| Formula | Symmetry | Theory | Volume [Å³ per atom] | lab value |
|---|---|---|---|---|
| rhombohedral AuCoS2 | R-3m | DFT-PBEsol | 16 | - |
| cubic Al2PtRu | Fm-3m | rVV10 | 14 | - |
| Pb4SnSe5 | R-3m | DFT-PBEsol | 28 | - |
| tetragonal LiNaRaSe4Sn | I-4 | r2SCAN+D3(BJ) | 29 | - |
| cubic AlF6K2Li | Fm-3m | DFT (r2SCAN) | 12 | volume 12.06 Å³/atom (diffraction) |
| orthorhombic Lu4O4S3 | Amm2 | hybrid DFT (HSE06) | 16 | - |
| hexagonal BaPdTe | P-6m2 | vdW-DF3-opt1 | 29 | - |
| cubic AgSnZn | F-43m | PET-OMAD-S (machine-learned potential) | 21 | - |